Simulation summary

Task: estimate the SevenNet-l3i5 (machine-learned potential) result for the ordered PbS0.5Se0.5(11-20) surface (R-3m) (thickness t = 4.2 Å).
Answer: surface energy γ 0.16 J/m²

Task: estimate the PET-OMAD-S (machine-learned potential) result for ordered Hf2.5Zr1.5CN3 (Pm).
Answer: bulk modulus 246 GPa

Task: estimate the MACE-MPA-0 (machine-learned potential) result for monoclinic barium bismuth oxide (C2/m).
Answer: E_f -1.98 eV per atom

Task: estimate the LDA result for ordered Hf0.25Zr0.25Ti0.5N (Cmmm).
Answer: electronic density of states near the Fermi level (within about 0.4 eV) 0.423 states/eV per atom

Task: estimate the HSE06 result for ferroelectric lithium metaniobate.
Answer: theoretical energy band gap 4.93 eV
As measured, it has a band gap of 4.0 eV (approximate value).

Task: estimate the PET-OMat-S+D3(BJ) (machine-learned potential) result for hafnium(IV) chloride (HfCl4) (P2/c).
Answer: atomic volume 27.4 A^3/atom
In the lab, it shows a volume of 27.35 Å³/atom (diffraction).

Q: What does optB88-vdW give for ordered Sn0.5Si0.5Ge2Pb (I-4) (remark: doubtful: it includes the strain energy of another functional's geometry)?
A: The mixing energy relative to SnSi3Ge4 and SnPb3Ge4 in the I-42m structure is 16.00 meV atom⁻¹.

Q: What does LDA give for a neutral P interstitial in InAlAsP (P3m1) (36-atom cell, from the pure elements) (remark: doubtful: it includes the strain energy of another functional's geometry)?
A: The defect formation energy is 2.50 eV.

Task: estimate the PBEsol result for the Ba2ZnO3(001) surface (C2/c) (thickness t = 12.4 Å).
Answer: conduction band minimum below the vacuum level 1.74 eV

Q: What does PBE+D3(BJ) give for a neutral S-on-Mo antisite in WMoS2Se2 (P-6m2) (24-atom cell)?
A: The mean radial displacement of the defect's first coordination shell (positive outward) is 0.041 Å and the max. displacement of host atoms is 0.097 Å.

Task: estimate the rev-vdW-DF2 result for carbon (C) (R-3m).
Answer: atomic volume 8.9 A^3/atom
In experiments on C (Fd-3m), the volume is 5.67 Å³/atom (303 K, diffraction).

Q: What does PBEsol give for a freestanding sheet of InAl2P3 (P3m1) (number of layers: 1) (remark: doubtful)?
A: The work function is 5.49 eV.

Q: What does WC give for the (110) surface of FeMn (Pm-3m) (5.9 Å film)?
A: The theoretical energy band gap is 0.00 eV.

Q: What does PBEsol give for Pb3S2Se (I4/mmm)?
A: The elastic stiffness constant C44 is 17.68 GPa, the Poisson's ratio (Voigt–Reuss–Hill average) is 0.272, the polycrystalline longitudinal elastic wave velocity vl is 3.515 km/s, the transverse elastic wave velocity in the polycrystal is 1.968 km/s and the Debye temperature from elastic constants is 218.7 K.

Q: What does PBEsol give for RhIr3O8 (Cmmm)?
A: The electronic density of states near the Fermi level (within about 0.4 eV) is 0.461 states/eV per atom.

Q: What does r2SCAN give for a sheet of PbCdTe2 (R3m) (1 layer) (remark: doubtful)?
A: The VBM depth below vacuum is 5.55 eV.

Q: What does r2SCAN give for the CoNiSi4(100) surface (C2/m) (thickness t = 12.3 Å)?
A: The work function is 5.01 eV.

Q: What does SevenNet-l3i5 (machine-learned potential) give for the (110) surface plane of tetrataenite (NiFe) (thickness t = 7.0 Å)?
A: The surface energy γ is 2.15 J/m².

Task: estimate the HSEsol result for the (11-20) surface of CdHgSSe (P3m1) (6.5 Å film).
Answer: theoretical energy band gap 2.24 eV

Task: estimate the PBE result for the NbWMo(010) surface (Fmm2) (thickness t = 11.3 Å).
Answer: electronic density of states near the Fermi level (within about 0.2 eV) 0.798 states/eV per atom

Q: What does PW91 give for the (10-10) surface of MgScPtSi (P63mc) (3.7 Å film)?
A: The work function is 2.92 eV.

Q: What does LDA give for the ordered NbAs0.5P0.5(100) surface (Imm2) (thickness t = 5.0 Å)?
A: The mean nearest-neighbor separation is 2.454 Å, the film thickness (nucleus to nucleus) is 3.573 Å and the minimum distance between any two atoms is 2.344 Å.

Q: What does PBE give for the (001) surface plane of hafnium germanate (HfGeO4) (I41/a) (thickness t = 10.6 Å)?
A: The surface energy γ is 0.89 J/m².

Q: What does PET-OMat-S (machine-learned potential) give for ordered InP0.5Sb0.5 (R3m)?
A: The elastic stiffness constant C44 is 16.94 GPa.